DFT results

formula & space group & system & method & remark & result & expt. \\
\hline
calcium titanium tin oxide Ca$_{2}$TiSnO$_{6}$ & Pmm2, orthorhombic & - & SevenNet-l3i5 (machine-learned potential) & - & volume 13.0 Å³ per atom & - \\
lithium indium oxide (LiInO$_{2}$) & I4$_{1}$/amd, tetragonal & -1.5% isotropic strain within the (001) plane & DFT (PBEsol) & - & hole mass (harmonic mean over directions) 0.921 m_e; energy relative to the unstrained cell 3.607 meV/atom; mean in-plane stress, positive in tension -3.470 GPa & - \\
CdZnSSe & P3m1, trigonal & - & Stillinger-Weber (force field) & - & lowest optical phonon at the zone centre (negative if imaginary) 93.68 cm⁻¹ & - \\
lithium manganese(III) oxide (LiMnO$_{2}$) & Fddd, orthorhombic & -0.75% isotropic strain within the (001) plane & RPBE & - & largest spin moment on one atom 3.379 μB & LiMnO2 (Pmmn): ordered moment 3.69 μB (for Mn, at 11 K, by neutron diffraction, on a powder) \\
potassium manganese phosphide KMnP & P4/nmm, tetragonal & - & DFT (PBEsol) & - & net magnetic moment 0.00 μB per atom & - \\
barium antimonate (BaSb$_{2}$O$_{6}$) & P$\bar{3}$1m, trigonal & (0001)-plane biaxial strain: +2.4%, cell clamped out of plane & DFT (PBE) & - & energy relative to the unstrained cell 15.49 meV/atom; mean in-plane stress, positive in tension 6.041 GPa & - \\
chromium manganese silicide CrMnSi$_{2}$ & P2$_{1}$, monoclinic & uniaxial ε_[010] = +3%, ε$_{⊥}$ = 0 & DFT (PBE) & doubtful & energy relative to the unstrained cell 10.84 meV/atom & - \\
Na4RuPtSb4 & C2/m & - & MACE-MPA-0 (machine-learned potential) & - & formation energy -0.24 eV per atom & - \\
In$_{4}$Te$_{2}$SeS & - & two-dimensional crystal & DFT (LDA) & - & electron affinity 4.38 eV & - \\
Y-Cu-Al compound YCu$_{4}$Al$_{8}$ & I4/mmm, tetragonal & - & DFT (r2SCAN) & - & formation energy -0.34 eV per atom & - \\
lead hafnium titanium sulfide Pb$_{2}$HfTiS$_{6}$ & Amm2, orthorhombic & - & DFT (PBEsol) & - & density 5.875 g/cm³; mean distance to the nearest neighbour 2.415 Å; lattice constant a 9.576 Å; lattice constant b 6.801 Å; lattice constant c 7.231 Å; mean distance from the Hf site to its 6 nearest neighbours 2.487 Å & - \\
Al5P3As2 & Imm2 & - & DFT (PBEsol) & doubtful & static dielectric constant 10.9 & - \\